Simulation summary

HSE06@PBE run on W3MoS8 (P-6m2, hexagonal), neutral vacant sulfur site (Va(S)) (site 2 of 4), 48-atom simulation cell finished: calculated largest gap near EF = 0.933 eV, calculated ε(lowest unoccupied) − ε(highest occupied) = 0.933 eV [expt.: Mo0.25W0.75S2 (alloy, P63/mmc): optical gap 1.9 eV (1 layer, reflectance contrast at room temperature)]
SCAN run on diamond-cubic germanium (Fd-3m, cubic) finished: calculated ε(lowest unoccupied) − ε(highest occupied) = 0.000 eV
PBE+D3(BJ) run on BiSbSTe2 (R3m, rhombohedral), isolated sheet, 1 monolayer (remark: doubtful) finished: EA = 3.95 eV
LDA run on ZnH2O2, sheet finished: EA = 1.88 eV
PBE run on FePt2Ni4 (R-3m, rhombohedral), (11-20) face, film 5.3 angstroms in thickness finished: work function = 4.69 eV
PBEsol run on FeNi3Si2 (Amm2, orthorhombic) finished: ρ_calc = 7.562 g/cm^3, avg. NN distance rNN = 2.317 Å, unit-cell parameter a = 3.798 Å, cell length b = 3.809 Å, c-axis lattice parameter = 8.746 Å, average bond length from Fe to its 14 closest atoms = 2.567 Å
SCAN run on CsCrS2 (R-3m, rhombohedral) finished: net magnetization = 0.75 μB/atom
PBE+D3(BJ) run on MoSeS (P-3m1), Bi substituting for Mo (next to 6 Se), 25% Bi finished: calculated ε(lowest unoccupied) − ε(highest occupied) = 0.000 eV
PBEsol run on SbTiO3 (R3m, rhombohedral), (11-20) face, film 5.6 angstroms in thickness finished: EA = 3.59 eV
HSEsol run on rutile TiO2 (P42/mnm), (100) surface, 11.5 Å film finished: calculated smallest direct gap = 3.616 eV [expt.: bulk TiO2 (rutile, P42/mnm): smallest direct gap 3.2 eV]
PBE run on manganese aluminum boride MAB phase finished: unit-cell parameter a = 2.893 Å, cell length b = 11.07 Å, c-axis lattice parameter = 2.829 Å [expt.: a = 2.919, b = 11.06, c = 2.901 Å (orthorhombic Fe2AlB2-type MAB phase, ceramic, XRD Rietveld refinement, on the paper's own axes)]
PET-OMat-S (machine-learned potential) run on Zn2CdS3 (Cmc21, orthorhombic) finished: ΔE_mix vs. P63mc CdS and P63mc ZnS = 4.711 meV/atom